Crystal	Space group	Case	Functional	Remark	Formation energy [eV per atom]	experimental value
CuInSTe	I212121	-	DFT (r2SCAN)	-	-0.5	-
GaBiSe	P2₁/m, no. 11	-	rVV10	-	-0.3	-
CdGa₄Bi₄S	R3m, no. 160	-	DFT (LDA)	doubtful: it includes the strain energy of another functional's geometry	-0.1	-
NbMo₅Ir₂	P-4m2, no. 115	-	hybrid DFT (HSE06)	doubtful: it includes the strain energy of another functional's geometry	-0.1	-
Zr₃ZnAl₂	P4/mmm, no. 123	-	DFT (r2SCAN)	-	-0.4	-
ZnPtH₆	R-3, no. 148	-	DFT (LDA)	doubtful: it includes the strain energy of another functional's geometry	0.0	-
scandium monosulphide (ScS)	P6₃/mmc, no. 194	-	DFT (r2SCAN)	-	-2.1	ScS (Fm-3m): formation enthalpy -413 kJ/mol, or -2.14 eV/atom (powder, 298 K, mass-loss Knudsen effusion)
LaNiSiN	P4/nmm, no. 129	-	DFT-PBEsol	-	-1.2	-
HgPbSn₂Te₄	P2/m, no. 10	-	BEEF-vdW	-	-0.2	-
LaYAg₂Te₄	P2₁, no. 4	-	optB88-vdW	doubtful: it includes the strain energy of another functional's geometry	-1.0	-
Al₃GaN₂As₂	Cmm2, no. 35	-	DFT-PBEsol	-	-0.5	-
fluorite calcium difluoride	-	starting from the Immm structure	r2SCAN+D3(BJ)	doubtful: it includes the strain energy of another functional's geometry	-4.3	formation enthalpy -290.3 kcal/mol
In2GaAlAs4	P-4m2	-	PET-OMAD-S (machine-learned potential)	-	-0.3	-
RbAuICl	R3m, no. 160	-	DFT (r2SCAN)	-	-1.1	-
Na2Al2PoTe3	Fmm2	-	DFT-PBEsol	-	-0.6	-
MgGeAs2	I-42d	-	DFT (LDA)	-	-0.2	-
Ta2NbSi	Ama2	-	DFT (LDA)	doubtful: it includes the strain energy of another functional's geometry	-0.3	-
SrZn₂As₂	P-3m1, no. 164	-	hybrid DFT (HSE06)	doubtful: it includes the strain energy of another functional's geometry	-0.8	-
Cs₂KRbAu₂P₂	Pm, no. 6	-	DFT-PBEsol	-	-0.5	-
W₃Mo	Pmm2, no. 25	-	DFT-PBEsol	-	0.1	-
SrH₂PbO₂Br₂	Cm, no. 8	-	LAK	doubtful: it includes the strain energy of another functional's geometry	-1.8	-
K₂ThBr₆	P-31m, no. 162	-	LAK	doubtful: it includes the strain energy of another functional's geometry	-2.2	-
LiZnSH	R-3m, no. 166	-	optB88-vdW	-	-0.7	-
LiHgBiF6	P3	-	AM05	doubtful: it includes the strain energy of another functional's geometry	-2.1	-
ZrMo2N	P4/nmm	-	hybrid DFT (HSE06)	doubtful: it includes the strain energy of another functional's geometry	-0.9	-
CaPt₄Ag	F-43m, no. 216	-	SCAN	doubtful: it includes the strain energy of another functional's geometry	-0.6	-
LaAl₂SiSn	P3m1, no. 156	-	r2SCAN+SOC	-	-0.4	-
Zn2ZrTiO6	R3	-	WC	doubtful: it includes the strain energy of another functional's geometry	-2.5	-
WGeSi	Cmmm, no. 65	-	r2SCAN+SOC	-	0.0	-
CrMo	Fd-3m	-	OFR2	-	0.1	-
CaLaPt4	F-43m	-	MACE-MPA-0 (machine-learned potential)	-	-1.0	-
HfTi₂C₃	P3m1, no. 156	-	WC	-	-0.2	-